crystal, space group, functional, result, lab value
NaBaLa3O6, R-3c, r²SCANh, net spin moment 0.00 μB per atom, -
Y2Si2O7, P41212, DFT (r2SCAN), volume per atom 12.2 Å³ per atom, "Y2Si2O7 (C2/m): volume = 12.91 Å³/atom (100 K, diffraction)"
I2 Nb4 O9, No. 12, hybrid DFT (HSE06), theoretical bandgap energy 1.85 eV, -
Ba1 Cu2 Mg2 Sn2, No. 166, DFT (r2SCAN), ρ 5.51 g/cm^3; cohesive energy E_c 3.17 eV atom⁻¹; total DOS at the Fermi energy 0.28 per eV per atom, -
MnInO3, Pnma, DFT-PBE, ρ 6.52 g/cm^3; E_compound − E_competing phases 75 meV per atom; cohesive energy E_c 4.65 eV atom⁻¹; total DOS at the Fermi energy 0.15 per eV per atom, -
Ba2 Ga1 Pd4 Sn1, No. 25, DFT-PBEsol, formation energy -0.69 eV atom⁻¹, -
Lu6 O18 Sc5 Tl1, No. 1, hybrid DFT (HSE06), theoretical band gap including spin-orbit coupling 4.66 eV; ρ 7.94 g/cm^3; E_compound − E_competing phases 68 meV per atom, -
Al1 N1 O2 Sn1, No. 9, DFT-PBE, volume per atom 10.8 Å³ per atom, -
C1 Ir3 U5, No. 193, DFT (r2SCAN), net spin moment 1.24 μB per atom, -
Sr2CoO4, Ama2, DFT (r2SCAN), volume per atom 15.5 Å³ per atom, -
B2 O7 Sr2 Zn2, No. 174, DFT (r2SCAN), ρ 4.17 g/cm^3; E_compound − E_competing phases 66 meV per atom; cohesive energy E_c 5.52 eV atom⁻¹, -
Au1 Ga1 Nb5 Ni1, No. 69, DFT (r2SCAN), net spin moment 0.00 μB per atom, -
MnCO3, P2/c, r²SCAN+U, maximum local magnetic moment 4.28 μ_B; μ_0M 0.00 T; energy change from FM to the most stable non-FM ordering -8 meV per magnetic atom, "MnCO3 (calcite, R-3c): ordered moment = 5 μB (for Mn)"
Au1 Rb1 S2, No. 127, DFT (r2SCAN), net spin moment 0.00 μB per atom, -
Br5 Cs2 H1 V2, No. 38, r²SCAN+U, maximum local magnetic moment 2.56 μ_B; μ_0M 0.00 T, -
chalcopyrite LiGaTe₂, No. 122, DFT-PBE, volume per atom 30.7 Å³ per atom, -
Ba1 S1 Se2 Sn1, No. 62, r²SCAN+rVV10, ρ 5.52 g/cm^3; E_compound − E_competing phases 16 meV per atom; cohesive energy E_c 4.12 eV atom⁻¹, -
Ba2MgF6, I4/mmm, G0W0@r²SCAN, minimum direct G0W0 band gap (r2SCAN starting point) 11.04 eV; direct QP gap minus fundamental QP gap (G_0W_0 from r2SCAN) 0.02 eV, -
Au3 P2 Rb3, No. 166, hybrid DFT (HSE06), theoretical bandgap energy 1.81 eV, -
Cu3 Li3 Mn2 O10, No. 12, r²SCAN+U, theoretical smallest valence-to-conduction band separation at the same k-point 1.12 eV, -
Cu1 Mg1 Rh2, No. 225, DFT-PBE, formation energy -0.12 eV atom⁻¹, -
H2 In1 La2 Pt2, No. 127, DFT (r2SCAN), net spin moment 0.00 μB per atom, -
Ge1 Se2 Sn1, No. 160, DFT-PBE, theoretical bandgap energy 0.35 eV, -
Cl1 H1 Mg1 O1, No. 186, r²SCAN+rVV10, theoretical bandgap energy 5.15 eV, -